| Crystal | Space group | System | experiment | Functional | Volume [Å³/atom] |
|---|---|---|---|---|---|
| Li6Mn2ON2S | Pc | - | - | r2SCAN | 11.4 |
| Y₂PtSe₄ | P2₁2₁2₁, no. 19 | - | - | r2SCAN+rVV10 | 24.1 |
| ErFe₃N₄ | Pnma, no. 62 | spin-restricted | - | r2SCAN | 10.3 |
| ErZrSbO5 | P21/c | - | - | r2SCAN | 13.8 |
| indium antimonide-I | - | - | volume 34.12 Å³/atom (diffraction) | r2SCAN+rVV10 | 34.7 |
| MnNb₂N₃ | P6₃/mmc, no. 194 | - | - | r2SCAN | 10.3 |
| NiAuTe | I4/mmm, no. 139 | - | - | r2SCAN+rVV10 | 19.0 |
| diruthenium phosphide (Ru₂P) | Fm3̄m, no. 225 | - | Ru2P (Pnma): volume 13.09 Å³/atom (diffraction) | r2SCAN | 13.9 |
| PdCrSe₃ | P2₁/m, no. 11 | - | - | r2SCAN+rVV10 | 19.6 |
| WOsSi₃ | I4mm, no. 107 | - | - | r2SCAN | 13.3 |
| Ba2ZnP2 | Ibam | - | - | r2SCAN | 28.7 |
| Mg2AlBO4F2 | Pnma | - | - | r2SCAN | 9.0 |